Calculated properties

* rock-salt SrTe in Fm-3m: r2SCAN+rVV10 volume 37.1 Å³/atom
* SrMgCoN2 in C2/m: r²SCAN volume 16.0 Å³/atom
* In4Te3 in Pnnm: r²SCAN volume 33.2 Å³/atom; vs expt.: volume 31.62 Å³/atom (diffraction)
* Ni3Sb4O6F6 in I-43m: r2SCAN+U volume 14.0 Å³/atom; vs expt.: volume 13.87 Å³/atom (293 K, diffraction)
* Cu2ZrSe2S in C2/m: r²SCAN volume 20.5 Å³/atom
* LiCoMnO4 in P4_122: r²SCAN volume 9.2 Å³/atom
* rhombohedral Al4C3: rev-vdW-DF2 volume 11.6 Å³/atom; vs expt.: volume 11.42 Å³/atom (diffraction)
* La2Pt8As in P4/mmm: r²SCAN volume 18.3 Å³/atom
* dolomite-type BaTi(BO3)2 in R-3: r²SCAN volume 12.0 Å³/atom; vs expt.: volume 11.92 Å³/atom (diffraction)
* SbSiTe3 in R-3: r²SCAN volume 34.2 Å³/atom
* BeSnSb2 in I-42d: HSE06+D3 volume 26.5 Å³/atom
* Nd2GeI2 in P-3m1: HSE06+D3 volume 33.6 Å³/atom
* In2BiSe in I4_1/amd: r2SCAN+rVV10 volume 27.4 Å³/atom
* Ba2In in Pnma: r2SCAN+rVV10 volume 43.0 Å³/atom
* BaGa2O4 in P6_3: r2SCANh volume 15.6 Å³/atom
* ordered Mg0.25Zn0.75Te in P-43m: r2SCAN+rVV10 volume 29.4 Å³/atom
* Hf2CBi in R-3m: r²SCAN volume 18.4 Å³/atom
* Ba3Mo2O9 in R-3c: HSE volume 14.8 Å³/atom
* LuPdSn in P-62m: GGA-PBEsol volume 20.3 Å³/atom
* BiTe in P-3m1: r2SCAN+rVV10 volume 34.9 Å³/atom; vs expt.: volume 33.94 Å³/atom (diffraction)
* Cs2Mg3SnP4 in Cm: r2SCAN+rVV10 volume 27.6 Å³/atom
* K2Pd3Se4 in Fddd: r2SCAN+rVV10 volume 24.8 Å³/atom
* Ba2YMn3O7 in Pmmm: GGA-PBEsol volume 13.0 Å³/atom
* corundum (Al2O3): HSE volume 8.5 Å³/atom; vs expt.: volume 8.50 Å³/atom (diffraction)